DFT results

PBE+D3(BJ) gives Li2HgI4 in P-42m a formation energy of -1.10 eV per atom. PBE+D3(BJ) gives Cl substituting for S (site 3 of 5) in Cd4HgS5 in Cm (1 in 15) (remark: doubtful) a net spin moment of the cell of 0.065 μB and a largest spin moment on one atom of 0.005 μB. DFT-PBEsol predicts that Sr2ZrTiO6 in I4/m has a volume of 12.7 Å³ per atom. DFT (LDA) gives GeSi5N8 in I-4 a lattice constant a of 6.455 Å and a lattice constant c of 6.501 Å. DFT (LDA) predicts that an isolated sheet of Sn3S5Se (remark: doubtful) has an electron affinity of 5.46 eV. DFT-PBE gives the Se_Ga (q = 0) defect in a sheet of GaSe (64-atom cell) a height between the outermost atoms of 5.454 Å, a mean outward shift of the defect site's first shell of neighbours of 0.239 Å and a largest shift of a host atom of 0.577 Å. DFT (LDA) predicts that tetragonal ZnCdTe2 in P-4m2 has a highest zone-centre vibration of the computed cell of 183.5 cm⁻¹ and an energy of mixing from ZnTe and CdTe in the F-43m structure of 10.90 meV/atom. DFT-PBEsol gives monoclinic Co3Al4 (001) in C2/m (9.0 Å film) a density of states within about 0.2 eV of the Fermi level of 1.048 states/eV per atom. PET-OMAD-S (machine-learned potential) gives monoclinic Ta3NbN4 in C2 a volume of 10.7 Å³ per atom. DFT-PBEsol gives the V_Nb (q = 0) defect in sulvanite-type Cu3NbS4 (32-atom cell) a calculated widest gap near the Fermi level of 1.085 eV and a calculated gap between filled and empty levels of 0.000 eV. PBE+D3(BJ) gives an isolated sheet of orthorhombic WVS3Te in Pmn21 (2 layers) a mean distance to the nearest neighbour of 2.421 Å, a height between the outermost atoms of 9.639 Å and a mean spacing of the layers of 6.213 Å. HSE06@PBE gives an isolated sheet of orthorhombic Sb2Te3 in Pnma (2 layers) a calculated band gap of 0.83 eV. In experiments on bulk Sb2Te3 (layered quintuple-layer structure, R-3m), the band gap is 0.2 eV (scanning tunneling spectroscopy). DFT (LDA) gives Ta2C in I4/mcm a density of states within about 0.4 eV of the Fermi level of 0.459 states/eV per atom. PET-OMat-S (machine-learned potential) predicts that GaAl2PAs2 in Imm2 has a volume of 22.7 Å³ per atom. DFT (r2SCAN) predicts that the Ti_W (q = 0) defect in orthorhombic W2TiVO8 in Immm (36-atom cell, from the pure elements) (remark: not the ground state; doubtful: it includes the strain energy of another functional's geometry) has a formation energy of -3.23 eV. GFN1-xTB (tight binding) gives the S_Nb (q = 0) defect in a sheet of NbS2 (36-atom cell) a density of states within about 0.4 eV of the Fermi level of 0.757 states/eV per atom. PBE+D3 predicts that the (0001) surface of Lu2O3 in P-3m1 (11.3 Å film) has an electron affinity of 2.59 eV. In the lab, Lu2O3 (Ia-3) shows an electron affinity of 2 eV. DFT (LDA) gives the V_N (q = 0) defect in tetragonal BN in I-4m2 (under -2% of biaxial strain in the (001) plane, 32-atom cell, N-rich) (remark: doubtful: it includes the strain energy of another functional's geometry) a formation energy of 8.19 eV. DFT (r2SCAN) predicts that monoclinic InGa4P5 (010) in Cm (7.8 Å film) has an electron affinity of 4.03 eV. PET-OMat-S+D3(BJ) (machine-learned potential) gives hexagonal ZnLa2P2Te in P-6m2 a volume of 32.4 Å³ per atom. DFT-PBEsol gives tetragonal Sr2TiTaO6 in P4/mmm a density of states within about 0.4 eV of the Fermi level of 0.204 states/eV per atom. DFT (r2SCAN) predicts that the Mn_Zn defect (site 2 of 2) in trigonal CdHgZn2S4 in P3m1 (1 in 8) has a calculated widest gap near the Fermi level of 1.157 eV and a calculated gap between filled and empty levels of 1.157 eV. DFT-PBE gives trigonal Cd2AsCl (11-20) in P3m1 (4.5 Å film) an ionization potential of 5.49 eV. DFT-PBE predicts that the V_In (q = 0) defect in trigonal InAlSb2 in P3m1 (36-atom cell) (remark: doubtful) has a net spin moment of the cell of 0.224 μB and a largest spin moment on one atom of 0.066 μB.